Computed values

We ran PET-MAD-S 1.6 (machine-learned potential) on GaAlAsSb (space group P3m1, #156) and found that its lowest zone-centre optic mode frequency (negative when imaginary) is 56.93 1/cm.
We ran r²SCAN on HfSi3O8 (space group P3m1) and found that its electron band mass is 0.69 m₀.
We ran PET-OMat-S (machine-learned potential) on Ru3HgC (space group Pm-3m, #221) (remark: without LO-TO splitting) and found that its highest Γ-point phonon frequency is 424 1/cm.
When Cs2Sn2Br3I3 (space group Pmmm) is calculated with MACE-MPA-0+D3(BJ) (machine-learned potential), the lowest zone-centre optic mode frequency (negative when imaginary) is -46.85 1/cm.
When InGaPSb (space group R3m, #160) (-1.5% (0001) biaxial strain) is calculated with B3LYP, the calculated band gap is 0.00 eV.
We ran PBEsol on rhombohedral Sb (space group R-3m, #166) (+2% [11-20] uniaxial strain) and found that its cell volume per atom is 30.0 Å³/atom. As measured, unstrained Sb (R-3m) has a volume of 29.96 Å³/atom (4 K, diffraction).
We ran HSE06@PBE on a two-dimensional (2D) nanosheet of ZrSSe and found that its calculated smallest direct gap is 1.591 eV.
We ran PBEsol on Sn3Si5C4 (space group P3m1) and found that its DOS within ~0.4 eV of EF is 0.209 states/eV per atom.
When ordered Sn0.5Ge0.5O2 (space group P321, #150) (at 0.5 GPa) is calculated with HSE06@PBE, the calculated band gap is 3.98 eV.
We ran vdW-DF on ordered InAs0.5P0.5 (space group P-4m2, #115) and found that its cell volume per atom is 24.6 Å³/atom.
We ran PBEsol on K2Mg5Sn3 (space group I4/mmm, #139) and found that its E_form is -0.24 eV/atom.
We ran PBE on a sheet of Ti2S3Se (+2% uniaxial strain along a shortest lattice vector, other dimensions held) and found that its conduction band minimum below the vacuum level is 5.92 eV.
When Au2In (space group P63/mmc) is calculated with LAK (remark: doubtful: it includes the strain energy of another functional's geometry), the E_form is -0.09 eV/atom.
When ZnGeN2 (space group P3m1) (+1.6% biaxial strain in the (10-10) plane) is calculated with PET-OMAD-S+D3(BJ) (machine-learned potential), the cell volume per atom is 11.5 Å³/atom. In experiments on unstrained ZnGeN2 (Pna21), the volume is 11.40 Å³/atom (diffraction).
We ran GW (G0W0 from PBEsol) on Sc2InGaO6 (space group P-3m1, #164) (+1.5% [0001] uniaxial strain) and found that its calculated smallest direct gap is 3.227 eV.
We ran PBEsol+SOC on cubic Li3Bi (space group Fm-3m) (remark: without LO-TO splitting) and found that its highest Γ-point phonon frequency is 318 1/cm.